| formula | symmetry | functional | remark | result | observed |
|---|---|---|---|---|---|
| orthorhombic antimony sulfochloride (SbSCl) | Pna21 | r2SCAN+D4 | - | calculated min. direct gap 2.11 eV | - |
| orthorhombic NaAs | P212121 | r2SCAN+rVV10 | - | calculated min. direct gap 0.93 eV | - |
| Na2LiAlH6 | Fm-3m | hybrid DFT (HSE06) | - | calculated min. direct gap 3.90 eV | - |
| tetragonal NaInBr2 | P4/mmm | hybrid DFT (HSE06) | - | calculated min. direct gap 1.34 eV | - |
| monoclinic RbNH2SO3 | Cm | hybrid DFT (HSE06) | - | calculated min. direct gap 6.76 eV | - |
| tetragonal Cd2AsI | I-42d | hybrid DFT (HSE06) | - | calculated min. direct gap 1.52 eV | - |
| Po2TeO6 | P-3m1 | hybrid DFT (HSE06) | - | calculated min. direct gap 2.55 eV | - |
| trigonal YGaSeO6 | P312 | hybrid DFT (HSE06) | - | calculated min. direct gap 4.92 eV | - |
| tetragonal BaCdSbH | P4/nmm | hybrid DFT (HSE06) | - | calculated min. direct gap 0.37 eV | - |
| cuprous iodide-IV | - | hybrid DFT (HSE06) | - | calculated min. direct gap 2.91 eV | CuI (γ, F-43m): band gap = 3.1 eV (direct) |
| cotunnite-type calcium dichloride | - | hybrid DFT (HSE06) | - | calculated min. direct gap 6.69 eV; crystal density 2.56 g/cm³; energy relative to the most stable decomposition products 73 meV atom⁻¹ | CaCl2 (Pnnm): band gap = 10.5 eV (single crystal, XPS and quantum yield); CaCl2 (hydrophilite, Pnnm): density = 2.15 g/cm³ |
| hexagonal BeAl2C2 | P63/mmc | hybrid DFT (HSE06) | - | calculated min. direct gap 2.35 eV | - |
| orthorhombic Bi2ZnO3Cl2 | Pnma | hybrid DFT (HSE06) | - | calculated min. direct gap 4.98 eV; bandgap calculated with spin–orbit coupling (SOC) 4.36 eV | - |
| hexagonal indium zinc sulfide | P63mc | hybrid DFT (HSE06) | - | calculated min. direct gap 1.08 eV | band gap = 2.4 eV (hexagonal, powder, UV-vis diffuse reflectance) |
| trigonal Li5BaF7 | P31c | hybrid DFT (HSE06) | - | calculated min. direct gap 9.96 eV | - |
| monoclinic Na5Co2Al3O10 | C2/m | hybrid DFT (HSE06) | - | calculated min. direct gap 4.53 eV | - |
| triclinic Li2Dy3O(BO3)3 | P1 | hybrid DFT (HSE06) | 4f levels left out | calculated min. direct gap 5.72 eV | - |
| CsNaAs2 | P212121 | DFT (r2SCAN) | - | calculated min. direct gap 0.29 eV | - |
| cubic K2NaAlH6 | Fm-3m | HSE06+D3 | - | calculated min. direct gap 4.24 eV; crystal density 1.83 g/cm³; energy relative to the most stable decomposition products -52 meV atom⁻¹ | - |
| rhombohedral Tl2PbO2 | R-3m | hybrid DFT (HSE06) | - | calculated min. direct gap 0.62 eV | - |
| SrInPbH | P3m1 | hybrid DFT (HSE06) | - | calculated min. direct gap 0.30 eV | - |
| trigonal AgScP2Se6 | P-31c | HSE06+D3 | - | calculated min. direct gap 2.42 eV; crystal density 5.00 g/cm³; energy relative to the most stable decomposition products -58 meV atom⁻¹ | - |
| orthorhombic trilithium niobate (Li3NbO4) | Pmmn | DFT (LDA) | - | calculated min. direct gap 3.57 eV | - |
| cubic RbNaSiF6 | F-43m | hybrid DFT (HSE06) | - | calculated min. direct gap 9.07 eV | - |